First-principles data

PET-OMAD-S (machine-learned potential) run on AsBiGeTe4 (I-4m2, tetragonal) finished: volume = 29.5 Å³/atom
r2SCAN run on Si4TiWZr2 (Pm, monoclinic), -1.6% uniaxial strain along [100] finished: volume = 15.8 Å³/atom
PBE run on H2KLiO2 (Pm, monoclinic) finished: volume = 13.4 Å³/atom
PET-OMat-S (machine-learned potential) run on Ge2Sb2Te5 (Cm, monoclinic), -1.2% uniaxial strain along [001] finished: volume = 32.0 Å³/atom
PBEsol run on InO3Sc (R3c, rhombohedral), -1.5% biaxial strain in the (10-10) plane finished: volume = 12.0 Å³/atom
GFN1-xTB (tight binding) run on fcc Cu, +2% uniaxial strain along [111] finished: volume = 14.1 Å³/atom; vs lab value: unstrained Cu (Fm-3m): volume = 11.83 Å³/atom (diffraction)
PBEsol run on C2NbV (P-6m2, hexagonal) finished: volume = 11.7 Å³/atom
SCAN run on B2 AgLa finished: volume = 27.3 Å³/atom; vs lab value: volume = 26.58 Å³/atom (diffraction)
SevenNet-l3i5 (machine-learned potential) run on NaSr2OsS6 (Fm-3m) finished: volume = 24.1 Å³/atom
PBEsol run on Fe3Mn2 (Fmmm, orthorhombic), -1.2% uniaxial strain along [010] finished: volume = 10.7 Å³/atom
rev-vdW-DF2 run on ordered Ge0.5Sn0.5S (P4mm, tetragonal), at 8 GPa finished: volume = 19.4 Å³/atom
PET-MAD-S 1.6 (machine-learned potential) run on Ga3LaLi (I-4m2, tetragonal) finished: volume = 19.8 Å³/atom
PET-OMat-S (machine-learned potential) run on SnGe (F-43m) finished: volume = 30.0 Å³/atom
BLYP run on N2SnZn (P3m1, trigonal) finished: volume = 14.7 Å³/atom
PET-OMat-S (machine-learned potential) run on GaInPSb (P3m1, trigonal), +2.4% biaxial strain in the (0001) plane finished: volume = 29.3 Å³/atom
LDA run on CoVSe4 (Cmmm), at 5 GPa finished: volume = 17.4 Å³/atom
GFN1-xTB (tight binding) run on SnSi2 (I4/mmm), at 3 GPa finished: volume = 16.4 Å³/atom
PBE run on Nb2Sb3Ta (Cm, monoclinic) finished: volume = 21.4 Å³/atom
PBEsol run on ZrNiGe2 (Pmn21), -2% biaxial strain in the (010) plane finished: volume = 15.5 Å³/atom
PBEsol run on 14H-CSi (P3m1, trigonal), +0.8% biaxial strain in the (0001) plane finished: volume = 10.5 Å³/atom; vs lab value: unstrained CSi (P3m1): volume = 10.35 Å³/atom (diffraction)
PBEsol run on SSe2Sn3 (P-3m1, trigonal), at 3 GPa finished: volume = 24.1 Å³/atom
PBEsol run on LiSbS2 (R3m) finished: volume = 24.5 Å³/atom
PBEsol run on Ba2O6SnTi (P4/mmm, tetragonal), -3% biaxial strain in the (110) plane finished: volume = 12.9 Å³/atom
SevenNet-0 (machine-learned potential) run on K3Nb2O9Ta (Cm, monoclinic), +2% biaxial strain in the (001) plane finished: volume = 13.8 Å³/atom